Sb2Se2Te in R3m, No. 160, +1.5% biaxial strain in the (0001) plane; PBE+D3(BJ); strain perpendicular to the (0001) plane -1.649 %
Pb2HfTiO6 in P4mm, No. 99; LDA+U (remark: doubtful); electron effective mass m* 0.81 m₀
GeFe2O4 in Fd-3m, No. 227, no spin; PBE+U (remark: doubtful: it includes the strain energy of another functional's geometry); E − E_FM (reference started ferromagnetic) 2174 meV per Fe atom
Ga2SbPSe6, sheet; DFT (PBE) (remark: doubtful); valence band maximum below the vacuum level 5.20 eV
HfZr4O10 in R-3m, No. 166, at 15 GPa; DFT (PBEsol); electron effective mass m* 0.75 m₀
HfSnSe2Te2, 2D slab; DFT (r2SCAN); density of states N(E) averaged over approximately E_F ± 0.2 eV 0.246 states/eV per atom
CuIn2Sn2 in C2/c, No. 15, +1% biaxial strain in the (100) plane; DFT (PBEsol); atomic volume 23.2 A^3/atom
2H-CuGaO2 in P63/mmc, -1.5% biaxial strain in the (0001) plane; GW (G0W0@PBE); calculated minimum direct band gap 2.725 eV; vs experiment: unstrained CuGaO2 (Pna21): band gap = 1.47 eV (powder, diffuse reflectance absorption edge)
Fe3Ga3N4Cl4 in Imm2, No. 44, +0.8% biaxial strain in the (001) plane; DFT (PBEsol); unit-cell edge length a 6.447 Å; length of lattice vector b 6.530 Å; unit-cell parameter c 9.645 Å; crystal density 4.699 g cm⁻³; nearest-neighbor distance averaged over all atoms 2.041 Å; minimum first-shell distance around N 1.892 Å
BaIn2Si2 in P4mm, No. 99; DFT (PBE) (remark: doubtful); density of states N(E) averaged over approximately E_F ± 0.2 eV 0.167 states/eV per atom
rock-salt silver bromide in Fm-3m, No. 225; hybrid DFT (HSE06); calculated energy gap 2.02 eV; vs experiment: band gap = 2.8 eV (probably optical gap)
InGa2PBi2 in I-4m2, No. 119, +2% uniaxial strain along [100]; DFT-LDA; density of states N(E) averaged over approximately E_F ± 0.2 eV 0.150 states/eV per atom